Compound & Space group & System & experiment & Functional & Remark & Result \\
\hline
In6AlP3Sb4 & Cm & at 0.5 GPa & - & DFT (PBEsol) & - & unit-cell parameter a 7.553 Å; unit-cell parameter b 4.361 Å; unit-cell parameter c 25.15 Å; crystal density 5.221 g/cc; mean distance to the closest neighbouring atom 2.619 Å \\
CdNiTe2 (cadmium nickel telluride) & R-3m & in the unit cell of MnNiTe2 & - & DFT (PBEsol) & - & mean distance to the closest neighbouring atom 2.631 Å; Cd-site bond length averaged over the 6 nearest neighbours 2.881 Å \\
Hf3Al3C5 (hafnium aluminum carbide) & P63/mmc & +1% biaxial strain parallel to (0001), zero out-of-plane strain & - & DFT (r2SCAN) & - & theoretical band gap 0.00 eV \\
SnSi3CGe3 & Pmm2 & - & - & LAK & - & theoretical band gap 0.00 eV \\
Hf3TiNb2N6 & C2/m & -3% uniaxial strain along [001] & - & DFT (r2SCAN) & - & unit-cell parameter a 13.75 Å; unit-cell parameter b 3.188 Å; unit-cell parameter c 6.098 Å; crystal density 10.91 g/cc; mean distance to the closest neighbouring atom 2.182 Å; minimum first-shell distance around Hf 2.155 Å \\
Ti-Nb-Al compound TiNbAl6 & C2/m & - & - & revPBE & doubtful: it includes the strain energy of another functional's geometry & formation energy from the elements -0.40 eV per atom \\
RuCo3Si8 & R-3m & +1.2% biaxial strain in the (0001) plane & - & DFT (PBEsol) & - & V/N 13.2 Å^3/atom \\
ordered NiMo0.5W0.5Si4 & C222 & - & - & MACE-MPA-0 (machine-learned potential) & doubtful: it relaxed to a cell whose proportions differ from the given one's by over 8% & V/N 13.2 Å^3/atom \\
rock-salt RbBr & Fm-3m & at 1 GPa & RbBr (Fm-3m) at ambient pressure: volume 40.65 Å³/atom (diffraction) & PET-MAD-S 1.6 (machine-learned potential) & - & V/N 39.0 Å^3/atom \\
CdGeCO & P3m1 & - & - & DFT (r2SCAN) & - & electronic DOS in a window of about ±0.2 eV centered on the Fermi energy 0.590 states/eV per atom; ⟨v_F⟩ 3.150 10⁵ m/s \\
ordered Sn0.25Ge0.375Si0.375 & Cm & - & - & DFT (PBEsol) & - & V/N 24.3 Å^3/atom \\
Ga2In3BN6 & P3m1 & under 7.5 GPa pressure & - & DFT (PBE) & doubtful: the gap is so narrow that the bands may be inverted & directionally averaged hole effective mass (harmonic mean) 0.229 m_e \\
cubic Laves phase Ni2La & - & - & - & DFT (LDA) & - & electronic DOS in a window of about ±0.2 eV centered on the Fermi energy 0.571 states/eV per atom \\
ordered In0.625Ga0.375Se0.625S0.375 & Pm & - & - & r²SCAN+D3(BJ) & - & directionally averaged hole effective mass (harmonic mean) 0.311 m_e \\
Sc-Ta-V-Re compound ScTaV2Re2 & Imm2 & - & - & optB88-vdW & - & V/N 16.1 Å^3/atom \\
hcp lanthanum & - & biaxial ε_∥ = +1%, (0001) plane & unstrained La (phase not stated): band gap 0 eV (a metal, no gap) & revPBE+SOC & - & theoretical band gap 0.00 eV \\
Cs4AlVP4 (cesium aluminum vanadium phosphide) & I222 & - & - & DFT (LDA) & - & formation energy from the elements -0.56 eV per atom \\
KTlO2 & Fd-3m & - & - & PET-OMat-S (machine-learned potential) & - & V/N 28.9 Å^3/atom \\
Ga2PAs & P-4m2 & - & - & DFT (r2SCAN) & - & θ_D from the mean sound velocity 395.0 K \\
Bi2Te2Se & - & two-dimensional crystal, biaxially strained in plane by +0.8% & - & DFT (PBE) & - & electron effective mass m* 0.09 m_e \\
beta-iron monoboride & Pnma & biaxial ε_∥ = -1%, (001) plane & unstrained FeB (Pnma): ordered moment 1.1 μB (for Fe, 4 K, magnetisation) & DFT (PBE) & - & electronic DOS in a window of about ±0.2 eV centered on the Fermi energy 0.797 states/eV per atom; DOS spin polarization near E_F -71.17 %; maximum spin magnetic moment on a single atom 1.240 μB; E_strained − E_unstrained 2.813 meV atom⁻¹; average of the two in-plane principal stresses (tension taken as positive) -5.130 GPa \\
Sn5Ge3 & Cm & Cm order with 75% unlike pairs & - & MACE-MPA-0 (machine-learned potential) & - & formation energy from the elements 0.03 eV per atom \\
K2NbBiO6 (potassium niobium bismuth oxide) & Fm-3m & - & - & DFT (PBEsol) & - & formation energy from the elements -1.91 eV per atom \\
CaSn & Cmcm & on the lattice of CaAg & - & PBE+D3(BJ) & - & electronic DOS in a window of about ±0.2 eV centered on the Fermi energy 0.796 states/eV per atom \\
MoSSe & P-3m1 & - & - & GFN1-xTB (tight binding) & doubtful: it relaxed to a cell whose proportions differ from the given one's by over 8% & isotropic shear modulus μ (Hill approximation) 22.69 GPa; Hill Young's modulus E_H 58.75 GPa; elastic modulus C11 135.8 GPa; elastic modulus C12 35.77 GPa; elastic modulus C13 10.56 GPa \\
Ni-Au-Sn compound Ni2AuSn & Pm-3m & - & - & DFT (PBE) & - & compression modulus 142 GPa \\
niobium phosphide & Fm-3m & - & - & PW91 & - & electronic DOS in a window of about ±0.2 eV centered on the Fermi energy 0.773 states/eV per atom \\
beta-tetraphosphorus pentasulfide & - & - & density 2.26 g/cm³ (β, single crystal, X-ray density, X-ray diffraction) & r²SCAN+D3(BJ) & - & unit-cell parameter a 6.360 Å; unit-cell parameter b 10.85 Å; unit-cell parameter c 6.598 Å; crystal density 2.305 g/cc; mean distance to the closest neighbouring atom 2.107 Å; conventional-cell β 115.9 degrees \\
Sr6SnPbO2 (strontium tin lead oxide) & Fm-3m & - & - & SevenNet-0 (machine-learned potential) & - & polycrystalline longitudinal sound velocity 3.670 km s⁻¹; transverse wave speed c_T in a polycrystalline solid 1.968 km s⁻¹; θ_D from the mean sound velocity 215.1 K \\
ordered W0.5Mo0.5Se2 & - & two-dimensional crystal, uniaxially strained in-plane by +0.75%, normal to a shortest lattice vector & - & DFT (PBE) & - & VBM depth below vacuum 5.25 eV \\
Be2BiCl (beryllium bismuth chloride) & P3m1 & - & - & PBE+D3(BJ) & - & V/N 20.3 Å^3/atom \\
ordered Sc0.5In0.5N & R-3m & biaxial ε_∥ = +3%, (10-10) plane & - & GW (G₀W₀@PBE) & - & theoretical band gap 2.37 eV \\